We ran DFT (r2SCAN) on ScK₃Br₆ in C2/m, no. 12 and found that its mean atomic volume is 35.3 A^3/atom. We ran DFT-PBEsol on hexagonal yttrium disilicide ([0001] axis strained by +1.6%, remaining dimensions unchanged) (remark: without LO-TO splitting) and found that its maximum zone-center phonon frequency (no LO-TO splitting) is 415 cm-1. When lanthanum orthotantalate in Cmc2₁, no. 36 (+2% uniaxial deformation along [010]) is calculated with DFT-PBEsol, the calculated smallest direct gap is 3.595 eV. We ran WC on MnNi2SnN in P4/mmm and found that its density of electronic states g(E) within roughly 0.4 eV on either side of the Fermi level is 0.568 states/eV per atom, its spin polarization near E_F is 20.05 % and its largest single-site spin moment (m_max) is 2.679 μ_B. When TaAgCu2 in Fm-3m is calculated with WC, the density of electronic states g(E) within roughly 0.2 eV on either side of the Fermi level is 0.390 states/eV per atom and the mean carrier speed at the Fermi energy is 4.526 10⁵ m/s. We ran PET-OMAD-S (machine-learned potential) on Al₂Ru₄WTi in P4/mmm, no. 123 and found that its enthalpy of formation is -0.64 eV/atom. When wurtzite zinc telluride is calculated with BEEF-vdW, the mean atomic volume is 30.2 A^3/atom. In the lab, ZnTe (P63mc) shows a volume of 27.59 Å³/atom (diffraction). We ran hybrid DFT (HSE06) on PdZn₄Sr in P6̄m2, no. 187 and found that its enthalpy of formation is -0.40 eV/atom. When HfSi₃C₄ in Amm2, no. 38 is calculated with DFT (r2SCAN) (remark: without LO-TO splitting), the maximum zone-center phonon frequency (no LO-TO splitting) is 868 cm-1. When PdAg5 in Cmmm (+1.6% biaxial strain in the (100) plane) is calculated with PET-MAD-S 1.6 (machine-learned potential), the mean atomic volume is 17.1 A^3/atom. When AlScN₂ in R3̄m, no. 166 (biaxial ε_∥ = +2%, (0001) plane) is calculated with DFT (r2SCAN), the strain along the (0001) plane normal is -0.631 %. We ran DFT-PBEsol on Pb₄MgSSe₄ in R3m, no. 160 and found that its mean atomic volume is 33.9 A^3/atom.